r2SCAN+D3(BJ)-ATM predicts that a (110)-oriented surface of tetragonal MgPd2Sc3 in P4/mmm (9.5 Å film) has a surface energy γ of 1.4 J/m².

PBEsol gives the (110) surface of Hf2MnRh in Fm-3m (6.7 Å film) a density of states N(E) averaged over approximately EF ± 0.2 eV of 0.997 states/eV per atom, a spin polarisation near the Fermi level of -39.09 % and a largest local spin magnetic moment μ_spin of 2.427 Bohr magnetons.

r2SCAN+D3(BJ) gives neutral Ti on the Mo site (site 3 of 3) in monoclinic Mo3S6Se2Ti in Pm (24-atom cell) a density of states N(E) averaged over approximately EF ± 0.4 eV of 0.518 states/eV per atom.

PBEsol predicts that rhombohedral K3P2RbZn in R3m has a formation energy of -0.4 eV/atom.

r²SCAN gives tetragonal Al2CoIr in P4/mmm (remark: doubtful) a magnetic moment of 0.1 μB per atom.

HSE06 gives a (0001)-oriented surface of trigonal Cd2EuSb2 in P-3m1 (7.4 Å film) (remark: doubtful) an electron affinity of 3.2 eV.

PBEsol predicts that the (10-10) surface of Sr6RhGa2 in P-62m (22.9 Å film) has a surface energy γ of 0.5 J/m².

HSE06 predicts that 2H delafossite AlCuO2 has a volume per atom of 10 Å^3/atom. Measurements on it find a volume of 9.99 Å³/atom (diffraction).

vdW-DF2 gives a (11-20)-oriented surface of rhombohedral CdPb3S5Sn in R3m (8.2 Å film) (remark: doubtful: it includes the strain energy of another functional's geometry) a surface energy γ of 0.2 J/m².

r²SCAN predicts that As substituting for Si (site 2 of 2) in BaSi2 in R-3m (1 in 16) has a density of states N(E) averaged over approximately EF ± 0.4 eV of 0.265 states/eV per atom.

r2SCAN+SOC gives a neutral vacancy on the Ca sublattice in monoclinic AuCaZn3 in C2/c (30-atom cell) a density of states N(E) averaged over approximately EF ± 0.4 eV of 0.388 states/eV per atom.

HSE06 gives Ge-site P (site 4 of 4) in monoclinic GeSn in Cm (1 in 16) a density of states N(E) averaged over approximately EF ± 0.4 eV of 0.154 states/eV per atom.